Simulation summary

formula & symmetry & system & method & remark & result & observed \\
\hline
Sc6PBi5 & C2/m & - & HSE06 & - & density of states within about 0.4 eV of the Fermi energy 0.151 states/eV per atom & - \\
CoPd5 & P-62m & spins up-up-down & BLYP & - & density of states within about 0.4 eV of the Fermi energy 1.652 states/eV per atom; spin polarisation of the electronic states near the Fermi level -17.49 %; max. atomic spin moment m$_s$ 2.259 μB; ΔE with respect to the parallel-spin start 67.16 meV per Co atom & - \\
Cr3Fe5 & Cmmm & - & r2SCAN & doubtful & density of states within about 0.2 eV of the Fermi energy 0.966 states/eV per atom; spin polarisation of the electronic states near the Fermi level -28.46 %; max. atomic spin moment m$_s$ 2.339 μB & - \\
Zn$_2$WO$_4$ & C2/c, #15 & - & HSE06 & - & calculated energy gap 2.00 eV & - \\
Cs3Au2I & C2/m & C2/m order & r2SCAN & doubtful & electron effective mass 0.98 mₑ & - \\
C$_4$H$_6$O$_2$ & P2$_1$/c, #14 & under an applied pressure of 6 GPa & HSE06+D3 & - & maximum distance from C to its first-shell neighbors 1.487 Å; volumetric change -21.26 % & - \\
Hg$_2$SnGeSb$_3$P & P1, #1 & under an applied pressure of 2 GPa & PBEsol & - & volume per atom 29.0 Å³/atom & - \\
Al$_6$Se$_5$S & P3m1, #156 & - & HSE06+D3 & - & calculated direct gap E$_g$,dir 3.172 eV; directionally averaged hole effective mass (harmonic mean) 0.583 mₑ & - \\
TiGa$_2$F$_8$ & C2/m, #12 & - & r2SCAN & - & volume per atom 13.3 Å³/atom & - \\
NaAg2AlF6 & Fm-3m & at 4.5 GPa & DD-r2SCANH & - & calculated direct gap E$_g$,dir 7.093 eV & - \\
Ti$_2$Ge & I4/mcm, #140 & - & RPA@r2SCAN & - & enthalpy of formation -0.59 eV atom⁻¹ & - \\
Sn3Ga & Pm-3m & - & r2SCAN & - & mass density 7.000 g/cm^3; average nearest-neighbor distance 3.293 Å; cell parameter a 4.657 Å; ⟨d$_{NN}$⟩ (Sn site, 12-fold coordination) 3.293 Å & - \\
ordered InP$_{0.5}$As$_{0.5}$ & P$\bar{3}$m1, #164 & - & PBEsol+D3(BJ) & - & density of states within about 0.4 eV of the Fermi energy 0.399 states/eV per atom & - \\
HfZrTi$_2$Cr$_2$Ru$_2$ & P$\bar{4}$m2, #115 & - & SevenNet-l3i5 (machine-learned potential) & - & enthalpy of formation -0.37 eV atom⁻¹ & - \\
BiInOS$_2$ & P4/nmm, #129 & - & r2SCAN+D3(BJ) & - & enthalpy of formation -0.98 eV atom⁻¹ & - \\
In$_4$GaAs$_3$Sb$_2$ & Imm2, #44 & biaxially strained by +2.25% in the (010) plane & r2SCAN & - & cell parameter a 4.063 Å; unit-cell edge length b 5.764 Å; cell length c 21.45 Å; mass density 6.593 g/cm^3; average nearest-neighbor distance 2.816 Å; min. As–1NN distance 2.676 Å & - \\
KTlO & C2/m, #12 & -1.2% uniaxial strain parallel to [010] & WC & - & volume per atom 23.2 Å³/atom & unstrained KTlO (C2/m): volume = 23.41 Å³/atom (diffraction) \\
Ti3Co4Rh & R-3m & - & r2SCAN & - & density of states within about 0.2 eV of the Fermi energy 0.704 states/eV per atom; G$_H$ 61.72 GPa; E$_{Hill}$ 168.7 GPa; elastic stiffness constant C$_{11}$ 333.7 GPa; elastic stiffness constant C$_{12}$ 183.6 GPa; elastic stiffness constant C$_{13}$ 134.2 GPa & - \\
Sc$_3$YSe$_3$S$_3$ & R3, #146 & - & MACE-MPA-0 (machine-learned potential) & - & G$_H$ 28.81 GPa; E$_{Hill}$ 75.43 GPa; elastic stiffness constant C$_{11}$ 100.8 GPa; elastic stiffness constant C$_{12}$ 50.64 GPa; elastic stiffness constant C$_{13}$ 46.72 GPa; elastic stiffness constant C$_{33}$ 102.7 GPa & - \\
Ni6AlTe2 & I4mm & - & r2SCAN & - & volume per atom 14.3 Å³/atom & - \\
Mg$_3$ZnPb$_2$S$_4$Se$_2$ & P1, #1 & biaxially strained by -0.75% in the (001) plane & HSE06 & - & cell parameter a 6.405 Å; unit-cell edge length b 7.401 Å; cell length c 7.617 Å; mass density 4.405 g/cm^3; average nearest-neighbor distance 2.494 Å; min. Mg–1NN distance 2.412 Å & - \\
Cs$_2$RbRhO$_6$ & Fm$\bar{3}$m, #225 & ε$_{biax}$ = +2% in the (001) plane, all other strains zero & LDA & doubtful: the average over energy may be far from the value at the Fermi level itself, and can even change the other way & density of states within about 0.2 eV of the Fermi energy 1.657 states/eV per atom & - \\
Pb3ZrTi2O9 & Pm & +1.6% uniaxial strain along [001] & PET-MAD-S 1.6 (machine-learned potential) & - & volume per atom 13.6 Å³/atom & - \\
AgAlO$_2$ & P6$_3$/mmc, #194 & [11$\bar{2}$0]–[1$\bar{1}$00] shear strain: +1.2% & HSE06 & - & calculated energy gap 2.89 eV & unstrained AgAlO2 (β, cristobalite type): band gap = 2.95 eV \\
W$_2$Cu$_5$Pt$_7$Au$_2$ & I$\bar{4}$2m, #121 & - & EAM (force field) & - & volume per atom 14.3 Å³/atom & - \\
Ca$_3$Ag$_2$In & P4/mmm, #123 & - & r2SCAN & doubtful & polycrystalline transverse sound velocity 2.115 km/s; elastic-constant Debye temperature T$_D$ 236.3 K & - \\
CaCdOS & P6$_3$mc, #186 & - & PBEsol+D3(BJ) & - & elastic-constant Debye temperature T$_D$ 329.2 K & - \\
RuO$_4$ & C2/c, #15 & ε$_{biax}$ = +2% in the (001) plane, all other strains zero & HSE06+D3 & - & calculated direct gap E$_g$,dir 3.965 eV; strain-induced change in total energy 0.101 meV per atom; mean in-plane normal stress in the tension-positive convention 0.408 GPa & - \\
MnFe2PtNi2 & C2/m & - & r2SCAN-L & doubtful: it includes the strain energy of another functional's geometry & enthalpy of formation -0.12 eV atom⁻¹ & - \\
famatinite-type Cu$_3$SbSe$_4$ & - & - & PET-OMat-S (machine-learned potential) & - & volume per atom 23.3 Å³/atom & volume = 22.59 Å³/atom (diffraction) \\
La$_2$NAs & P4/mmm, #123 & - & HSE06 & doubtful: the gap is so narrow that the bands may be crossed or inverted & calculated direct gap E$_g$,dir 0.123 eV & - \\
PbAs & C2/m, #12 & -3% uniaxial strain parallel to [001] & optB88-vdW & - & calculated energy gap 0.00 eV & - \\